At the r2SCAN linear response, Monte Carlo level, monoclinic FeMoCl₆ in Cc (transition: Curie) shows a T_C from linear-response J_ij of 179 K.

At the r2SCAN linear response, Monte Carlo level, CuMnSe2 in Pna21 (transition: Curie) shows a T_C from linear-response J_ij of 449 K.

According to r2SCAN linear response, Monte Carlo, hexagonal Sr₂CrRuO₆ in P6₃mc (transition: Curie) has a T_C from linear-response J_ij of 674 K.

According to PBE linear response, Monte Carlo, hexagonal MnNi₃ in P6₃/mmc (transition: Curie) has a T_C from linear-response J_ij of 447 K. Experimentally, MnNi3 (Cu3Au type, Pm-3m) has a Curie temperature of 753 K (ordered).

According to PBE linear response, Monte Carlo, Fe4Co3Ni in R-3m (transition: Curie) has a T_C from linear-response J_ij of 1639 K.

At the PBE+U linear response, Monte Carlo level, monoclinic Ca₂CoFeO₆ in P2₁/c (transition: Curie) shows a T_C from linear-response J_ij of 278 K.

At the r2SCAN linear response, Monte Carlo level, monoclinic WMoCl₆ in C2 (transition: Curie) shows a T_C from linear-response J_ij of 183 K.

At the PBE+U linear response, Monte Carlo level, orthorhombic MnFe₂O₄ in Imma (transition: Curie) shows a T_C from linear-response J_ij of 628 K. When MnFe2O4 (Fd-3m) is measured, the Curie temperature is 573 K (roughly).

At the r2SCAN linear response, Monte Carlo level, orthorhombic FeCo₃ in Immm (transition: Curie) shows a T_C from linear-response J_ij of 2262 K.

According to r2SCAN linear response, Monte Carlo, trigonal Fe₄NiP in P3m1 (transition: Curie) has a T_C from linear-response J_ij of 1244 K.

At the PBE linear response, Monte Carlo level, hexagonal Ba₂CrRuO₆ in P6₃mc (transition: Curie) shows a T_C from linear-response J_ij of 701 K.

According to PBE linear response, Monte Carlo, tetragonal Sr₄CrOsTc₂O₁₂ in P4/m (transition: Curie) has a T_C from linear-response J_ij of 705 K.

At the PBE linear response, Monte Carlo level, cubic Fe₇Ni in Im3̄m (transition: Curie) shows a T_C from linear-response J_ij of 889 K.

According to PBE+U linear response, Monte Carlo, Mn2GeRuO6 in R3 (transition: Curie) has a T_C from linear-response J_ij of 258 K.

According to r2SCAN linear response, Monte Carlo, Ba2MnCrO6 in R-3m (transition: Curie) has a T_C from linear-response J_ij of 322 K.

According to PBE linear response, Monte Carlo, half-Heusler MnNiSb in F-43m (transition: Curie) has a T_C from linear-response J_ij of 1021 K. When it is measured, the Curie temperature is 730 K (C1b).